Simulation summary

crystal & symmetry & theory & remark & result & observed \\
\hline
Pu4CeCo3 & I4/mcm & r2SCAN & doubtful & atomic volume 20.8 Å^3/atom & volume = 19.37 Å³/atom (diffraction) \\
tetragonal scheelite bismuth vanadium tetraoxide & - & r2SCAN+SOC & - & directional harmonic mean hole mass ⟨1/m$_{h}$*⟩⁻¹ 1.166 m_0 & - \\